DFT results

r2SCAN meta-GGA run on Pb2ZnReO6 (space group I4/m) finished: theoretical band-gap energy = 0.00 eV
DFT (PBEsol) run on WPd2NiGe2 (space group P-4m2, No. 115), at p = 12 GPa finished: theoretical band-gap energy = 0.00 eV
HISS run on FeCo6Pd (space group Pmm2, No. 25) finished: theoretical band-gap energy = 0.00 eV
HISS+SOC run on SnSeS (space group P4/mbm), on the lattice of PbSeS finished: theoretical band-gap energy = 0.00 eV; vs experiment: SnSeS (alloy, P-3m1): band gap = 1.59 eV (nanostructure, diffuse reflectance)
HSE06 hybrid DFT run on LaCe2Sn3Bi6 (space group C2/m, No. 12), +1% uniaxial strain parallel to [010] finished: theoretical band-gap energy = 0.00 eV
DFT-LDA run on RbCuMnTe2 (space group I-4m2, No. 119), under uniaxial strain of +2.4% in the [001] direction, other dimensions fixed finished: theoretical band-gap energy = 0.16 eV
HSE06 hybrid DFT run on B5P2AsSb2 (space group R3m, No. 160), ordering with R3m symmetry, 25% of pairs unlike finished: theoretical band-gap energy = 1.01 eV
DFT (PBEsol) run on PbZrO3 (space group R-3c), +3% shear strain between [1-100] and [0001] finished: theoretical band-gap energy = 2.35 eV
TASK run on ordered GeS0.6Te0.4 (space group Immm, No. 71) (remark: doubtful: the gap is so narrow that the bands may be crossed or inverted) finished: theoretical band-gap energy = 0.11 eV
r2SCAN+SOC run on La3Au2Pb4 (space group C2/m, No. 12) finished: theoretical band-gap energy = 0.00 eV
DFT (PBEsol) run on WNi4Ag3 (space group I4/mmm, No. 139) finished: theoretical band-gap energy = 0.00 eV
r2SCAN+D3(BJ) run on C6H14Fe2N4O4Se2 (space group P-1, No. 2) finished: theoretical band-gap energy = 1.69 eV
DFT-LDA run on CoB (space group Pnma, No. 62), +4.5% shear deformation between [100] and [010] finished: theoretical band-gap energy = 0.00 eV; vs experiment: unstrained CoB (Pnma): band gap = 0 eV (a metal, no gap)
HSE06 hybrid DFT run on ZrS2 (space group Fd-3m, No. 227) finished: theoretical band-gap energy = 1.26 eV; vs experiment: ZrS2 (phase not stated): band gap = 1.68 eV (single crystal, 298 K, indirect, E perpendicular to c, optical transmission)
HSE06 hybrid DFT run on YTaIr2Sb2 (space group Pmn2_1, No. 31) finished: theoretical band-gap energy = 1.48 eV
r2SCAN meta-GGA run on Mo4Au (space group Fmmm) finished: theoretical band-gap energy = 0.00 eV